- HfTaC2 in No. 123: PBEsol D(E) averaged from about 0.2 eV below to about 0.2 eV above EF 0.268 states/eV per atom, average Fermi velocity 8.021 10⁵ m/s, arithmetic mean of the Voigt and Reuss shear moduli 217.3 GPa, Young's modulus E in the Hill approximation 525.4 GPa, elastic stiffness c11 575.5 GPa, elastic stiffness c12 204.6 GPa [experiment: HfTaC2 (alloy, Fm-3m): Young's modulus = 523.8 GPa]
- ordered Hf0.2Zr0.4Ti0.4N in No. 12: PBEsol D(E) averaged from about 0.4 eV below to about 0.4 eV above EF 0.372 states/eV per atom
- Co2ZrSi2 in No. 139: PET-OMat-S (machine-learned potential) heat of formation -0.80 eV atom⁻¹
- TiO2 in No. 62: GFN1-xTB (tight binding) (remark: doubtful: it relaxed to a cell whose proportions differ from the given one's by over 8%) calculated widest DOS gap near the Fermi level EF 2.127 eV, calculated electronic gap between occupied and empty levels 2.127 eV [experiment: TiO2 (anatase, I41/amd): band gap = 3.2 eV (bulk)]
- rhombohedral BiFeO3: r2SCAN (remark: not the ground state) magnetic moment 1.00 μB per atom [experiment: BiFeO3 (perovskite): saturation moment per atom = 0.01 μB (in a saturating field, 5 K, weak ferromagnetism of canted antiferromagnet, epitaxial film, SQUID magnetometry)]
- ordered Sn0.25Si0.75 (001) surface in No. 51, d_slab = 11.4 Å, hydrogen termination: PBE calculated Eg 0.00 eV
- PbZnSSe in No. 186: r2SCAN a-axis length 3.934 Å, unit-cell parameter c 15.36 Å, mass per unit volume 6.190 g cm⁻³, mean nearest-neighbour distance 2.522 Å, shortest interatomic contact 2.363 Å
- half-Heusler LiMgP in No. 216: PBEsol mean atomic volume 17.7 A^3/atom
- ordered Cd0.5Zn0.5Cl2 in No. 12, two-dimensional structure, 3-layer slab: r²SCAN+D3(BJ) calculated smallest direct gap 4.494 eV
- CaSbAsO6 in No. 149: PBE+D3 heat of formation -1.70 eV atom⁻¹
- YSc2InN4 in No. 119, neutral Sc vacancy defect (site 1 of 2), referenced to the elemental phases, 40 atoms per supercell, biaxial ε∥ = -0.75% in (001): PET-OMat-S (machine-learned potential) formation enthalpy 8.14 eV
- MgCuSn in F-43m, (110) surface, 8.7 Å film: PBEsol surface energy 1.04 J m⁻²